DFT results

| Compound | Symmetry | Case | Functional | Result | expt. |
|---|---|---|---|---|---|
| NiPtSi2 | No. 31 | -2.4% biaxial strain parallel to (001), zero out-of-plane strain | GGA-PBE | density of states within about 0.2 eV of the Fermi level 0.271 states/eV per atom | - |
| NiAs-type CrAs | No. 194 | - | LDA (VWN) | density of states within about 0.2 eV of the Fermi level 0.714 states/eV per atom; mean Fermi velocity 3.117 10⁵ m/s; spin polarisation near the Fermi level 18.60 %; largest spin moment on one atom 2.040 μB | CrAs (orthorhombic MnP-type, Pnma): ordered moment 1.7 μB (powder, for Cr, neutron diffraction) |
| NiPdFe2B2 | No. 42 | - | GGA-PBE | density of states within about 0.2 eV of the Fermi level 0.696 states/eV per atom; spin polarisation near the Fermi level -28.55 %; largest spin moment on one atom 2.115 μB | - |
| PdTeSe | P3m1 | - | DFT-LDA | density of states within about 0.2 eV of the Fermi level 0.462 states/eV per atom | - |
| Hf2TiTe6 | P-3m1 | - | r2SCAN meta-GGA | density of states within about 0.2 eV of the Fermi level 0.291 states/eV per atom | - |
| CsCl-type CoTi | - | - | LAK | density of states within about 0.2 eV of the Fermi level 0.541 states/eV per atom; mean Fermi velocity 4.319 10⁵ m/s; spin polarisation near the Fermi level 70.92 %; largest spin moment on one atom 1.524 μB | - |
| AlNbHfC | No. 164 | - | DFT-LDA | density of states within about 0.2 eV of the Fermi level 0.310 states/eV per atom | - |
| TiNb2Hf2C5 | No. 107 | pressure: 8 GPa | LDA (VWN) | density of states within about 0.2 eV of the Fermi level 0.279 states/eV per atom | - |
| TaSi4C5 | R3m | - | GGA-PBEsol | density of states within about 0.2 eV of the Fermi level 0.273 states/eV per atom | - |
| AgPtMo2 | No. 25 | - | DFT-LDA | density of states within about 0.2 eV of the Fermi level 0.578 states/eV per atom | - |
| face-centered cubic Rh | - | - | DFT-LDA | density of states within about 0.2 eV of the Fermi level 1.233 states/eV per atom; mean Fermi velocity 6.367 10⁵ m/s; shear modulus (Hill average) 180.9 GPa; Young's modulus (Hill average) 456.9 GPa; elastic constant C11 497.8 GPa; elastic constant C12 232.9 GPa | shear modulus 150 GPa (fcc, 293 K), Young's modulus 379 GPa (fcc), C11 413 GPa (fcc, 300 K), C12 194 GPa (single crystal) |
| double perovskite MoMnBa2O6 | No. 225 | - | GGA-PBEsol | density of states within about 0.2 eV of the Fermi level 0.343 states/eV per atom; spin polarisation near the Fermi level 6.58 %; largest spin moment on one atom 3.531 μB | ordered moment 4.04 μB (cubic rock-salt-ordered double perovskite, powder, for Mn, neutron diffraction) |